{"compound": "MgZnS₂", "space_group": "Pmc2₁, orthorhombic", "system": "point defect Ga_Zn, 1 of 8 replaced", "method": "r²SCAN", "a-axis length [angstrom]": 3.945, "lattice parameter b [angstrom]": 6.801, "cell parameter along the c axis [angstrom]": 6.364, "average distance from the dopant site to its 4 nearest neighbors [angstrom]": 2.485, "lattice volume change on a per-atom basis [%]": 1.322}
{"compound": "BaAs₂", "space_group": "Pc, monoclinic", "system": "point defect Sb_As (site 4 of 6), 1 of 24 replaced", "method": "r²SCAN", "a-axis length [angstrom]": 6.631, "lattice parameter b [angstrom]": 12.84, "cell parameter along the c axis [angstrom]": 8.165, "average distance from the dopant site to its 2 nearest neighbors [angstrom]": 2.634, "lattice volume change on a per-atom basis [%]": 1.242}
{"compound": "Rb2TeO2F4", "space_group": "I4/m", "system": "Ba substituting for Rb, 1 in 8", "method": "r²SCAN", "a-axis length [angstrom]": 5.947, "cell parameter along the c axis [angstrom]": 9.653, "average distance from the dopant site to its 8 nearest neighbors [angstrom]": 2.823, "lattice volume change on a per-atom basis [%]": -1.010}
{"compound": "Ta₈BiS₁₅", "space_group": "R3m, rhombohedral", "method": "r2SCAN+D3(BJ)", "a-axis length [angstrom]": 6.727, "cell parameter along the c axis [angstrom]": 36.97}
{"compound": "beta-NbPt₃", "system": "point defect Ag_Nb (site 2 of 2), 1 of 8 replaced", "method": "r²SCAN", "a-axis length [angstrom]": 4.898, "lattice parameter b [angstrom]": 5.586, "cell parameter along the c axis [angstrom]": 9.322, "average distance from the dopant site to its 12 nearest neighbors [angstrom]": 2.852, "lattice volume change on a per-atom basis [%]": 0.117}
{"compound": "Si₂CN₄", "space_group": "Pc, monoclinic", "system": "point defect Ni_Si, 1 of 8 replaced", "method": "r²SCAN", "a-axis length [angstrom]": 7.346, "lattice parameter b [angstrom]": 5.510, "cell parameter along the c axis [angstrom]": 4.898, "average distance from the dopant site to its 4 nearest neighbors [angstrom]": 1.863, "lattice volume change on a per-atom basis [%]": 0.718}
{"compound": "MgZnSe₂", "space_group": "I-42d, tetragonal", "system": "point defect Ag_Mg, 1 of 8 replaced", "method": "r²SCAN", "a-axis length [angstrom]": 5.787, "cell parameter along the c axis [angstrom]": 11.68, "average distance from the dopant site to its 4 nearest neighbors [angstrom]": 2.617, "lattice volume change on a per-atom basis [%]": 0.062}
{"compound": "ZrTeS₄", "system": "two-dimensional structure", "method": "r²SCAN", "a-axis length [angstrom]": 3.744, "lattice parameter b [angstrom]": 6.589, "distance between the outermost atomic planes [angstrom]": 2.943}
{"compound": "nickel diselenide (NiSe₂)", "space_group": "I4₁/amd, tetragonal", "method": "r²SCAN", "a-axis length [angstrom]": 6.983, "cell parameter along the c axis [angstrom]": 9.874, "density [g/cm^3]": 5.977, "average nearest-neighbor distance [angstrom]": 2.378, "shortest nearest-neighbor distance [angstrom]": 2.378, "lab value": "NiSe2 (Pa-3): density 6.7948 g/cm³ (300 K)"}
{"compound": "CaY₂HfAs₄", "space_group": "P2/m, monoclinic", "system": "point defect Sc_Hf, 1 of 4 replaced", "method": "r²SCAN", "a-axis length [angstrom]": 6.993, "lattice parameter b [angstrom]": 4.054, "cell parameter along the c axis [angstrom]": 7.068, "average distance from the dopant site to its 6 nearest neighbors [angstrom]": 2.829, "lattice volume change on a per-atom basis [%]": 0.594}
{"compound": "NaAlSe₂", "space_group": "I-42d, tetragonal", "system": "point defect Br_Se, 1 of 16 replaced", "method": "HSE", "a-axis length [angstrom]": 6.535, "cell parameter along the c axis [angstrom]": 10.15, "average distance from the dopant site to its 2 nearest neighbors [angstrom]": 2.637, "lattice volume change on a per-atom basis [%]": 2.327}
{"compound": "antiperovskite La3InO", "space_group": "Pm-3m", "method": "r²SCAN", "a-axis length [angstrom]": 5.084, "lab value": "a = 5.072 Å (X-ray powder diffraction)"}